Computed values

Compound; Space group; System; Method; Theoretical electronic band gap [eV]; measured
Pd3V4Ti2; No. 42; [010], [001] shear strain component = +3%; DFT-HSE06; 0.00; -
MgBaF4; No. 63; +3% axial strain in the [010] direction; SCAN0; 10.22; unstrained MgBaF4 (Cmc21): optical gap 9.5 eV (absorption onset from transmission and excitation spectra)
C27H22N2O; No. 2; -; HSE06+D3(BJ); 2.61; -
Mg2SrSb2O8; No. 148; (0001) plane strained biaxially by +1.5%; DFT-PBEsol; 1.63; -
AlCuSSe; No. 5; -; M05; 3.76; -
BiSc2SbTe6; No. 8; -; DD-RSH-CAM; 1.02; -
Ga3PdPt2LaCa2; No. 38; at 3 GPa; DFT-HSE06; 0.00; -
Zn2Cd6S7Se; P3m1; -; DFT (LDA); 0.47; -
SnPbTi4; No. 187; -; DFT (LDA); 0.00; -
Cu3Mo4YO12; No. 204; -; r2SCAN+rVV10; 0.00; -
beta-Mn-type Al2Mo3C; -; +3% (110) biaxial strain, out-of-plane dimension fixed; DFT-PBEsol; 0.00; unstrained Al2Mo3C (β-Mn type, P4332): band gap 0 eV (a metal, no gap)
SnGa2Pd3Sr3; No. 8; -; DFT-HSE06; 0.00; -
ordered Zr0.5Ti0.5SeHBr; No. 160; (0001) plane strained biaxially by -0.75%; GW (G₀W₀@r2SCAN); 2.38; -
Ta5PbGe6; No. 65; -; DFT-HSE06; 0.00; -
MnSn2Te4; No. 12; uud spin arrangement; N12-SX; 0.00; -
AgH; No. 186; -; DFT-r2SCAN; 1.04; -